| crystal | symmetry | case | theory | remark | result | measured |
|---|---|---|---|---|---|---|
| Ba9Te2SeC9 | P-62m, hexagonal | - | SevenNet-l3i5 (machine-learned potential) | - | formation energy -0.57 eV/atom | - |
| CrS | P6_3/mmc, hexagonal | - | r2SCAN meta-GGA | not the ground state | atomic volume 16.7 Å³ per atom | volume 14.81 Å³/atom (diffraction) |
| BiSbS3 | C2/m | on the lattice of BiSbSe3 | evGW@r²SCAN | - | theoretical direct band gap 1.769 eV | - |
| CdSrBa2Te4 | P2/m, monoclinic | - | r2SCAN meta-GGA | - | effective mass of electrons 0.18 m_e | - |
| MoSe2 | P-6m2, hexagonal | - | r²SCAN+rVV10 | - | atomic volume 21.3 Å³ per atom | - |
| VCsSe2 | C2/c, monoclinic | spin polarization neglected | DFT-LDA | - | density of states within about 0.4 eV of the Fermi energy 0.686 states/eV per atom | - |
| Zn3Hg3SSe5 | P3m1, trigonal | - | PET-MAD-S 1.6 (machine-learned potential) | - | frequency of the lowest Γ-point optical mode (negative values denote imaginary frequencies) 18.13 cm^-1 | - |
| AlAgMg2Se4 | I-42m, tetragonal | - | GGA-PBEsol | without LO-TO splitting | highest phonon wavenumber at q = 0 (without LO–TO splitting) 350 cm^-1 | - |
| Zr3NbSe5Te3 | P3m1, trigonal | - | BEEF-vdW | - | formation energy -0.93 eV/atom | - |
| CsHS | P2_1/m, monoclinic | lattice fixed to that of CsHSe | vdW-DF2 | - | harmonic average of the effective mass of holes over crystal directions 1.262 m_e | - |
| MoTiNbS6 | P3m1, trigonal | (0001)-plane biaxial strain: +1% | HSE06+D3(BJ) | - | atomic volume 17.7 Å³ per atom | - |
| Al2SSe2 | I4_1md, tetragonal | - | HSE06 hybrid DFT | - | effective mass of electrons 0.41 m_e | - |
| Zn5Be2S5Se2 | R3m, rhombohedral | - | r2SCAN meta-GGA | - | theoretical bandgap energy 2.54 eV | - |
| PtS2 | R-3m | at 4 GPa | HSE06+D3 | - | theoretical bandgap energy 1.65 eV | PtS2 (P-3m1) at ambient pressure: band gap 0.7 eV (powder, quoted from Hulliger) |
| UNi4Al | F-43m | - | GGA-PBEsol | - | unit-cell edge length a 6.788 angstrom; theoretical density 10.62 g/cm³; avg. NN distance rNN 2.522 angstrom | a = 6.81 Å (UNi5 type (AuBe5 type), cubic, X-ray diffraction) |
| MnRb2H4 | I4/mmm, tetragonal | lattice fixed to that of Rb2MgH4 | PBEsol+SOC | - | density of states within about 0.2 eV of the Fermi energy 0.341 states/eV per atom; highest spin moment of any atom 4.151 μ_B; largest absolute orbital contribution to an atom's magnetic moment 0.009 μ_B | - |